DFT results

## Au5CuBi4, slab cut parallel to the (110) plane, about 12 Å thick, with P for the outermost Bi
HSE results
calculated band gap: 0.00 eV

## Li3AlGa2O6 (Cm), (010) surface, 9.2 Å film
HSE results
calculated band gap: 3.57 eV

## Ca2SnTe3 (Immm, no. 71)
LDA results
calculated band gap: 1.14 eV

## Ta2Al(101) slab (I4/mcm, no. 140), 5.9 Å film
r²SCAN+SOC results
calculated band gap: 0.00 eV
experimental value: bulk Ta2Al (P42/mnm): band gap 0 eV (metallic, no gap)

## MnPtCuAl (F-43m, no. 216)
r²SCAN results
calculated band gap: 0.00 eV

## Ta4VMn5(101) slab (P4/mmm, no. 123), 11.7 Å film
HSE results
calculated band gap: 0.00 eV

## RaPo3(100) slab (P4/mbm, no. 127), 4.1 Å film
HSE results
calculated band gap: 0.91 eV

## K4CuAgSb2 (C2/m, no. 12)
DD-RSH-CAM results
calculated band gap: 1.95 eV

## MgAuBiTe3(110) slab (P21/m, no. 11), 7.8 Å film
HSE12s results
calculated band gap: 1.48 eV

## Y7Ni2Se2 (Imm2, no. 44)
HISS results
calculated band gap: 0.00 eV

## BaRhGe3(100) slab (I4mm, no. 107), 6.8 Å film
HSE results
calculated band gap: 0.00 eV

## Rh2PtAl4 (C2/m, no. 12)
r²SCAN results
calculated band gap: 0.00 eV

## Mg2C3(100) slab (C2/m, no. 12), 14.0 Å film
HSE results
calculated band gap: 1.54 eV

## ZrSe2 (R-3m, no. 166), two-dimensional crystal, 1 layer
HSE06+D3 results
calculated band gap: 1.20 eV
experimental value: ZrSe2 (P-3m1): band gap 1.1 eV (film, doped, 1 layer, 300 K, ARPES)

## MnFeS3(010) slab (P21/m, no. 11), 9.7 Å film
HSE results
calculated band gap: 0.00 eV

## Na2InGaSe4 (I-4), (100) surface, 13.4 Å film
HSEsol results
calculated band gap: 2.22 eV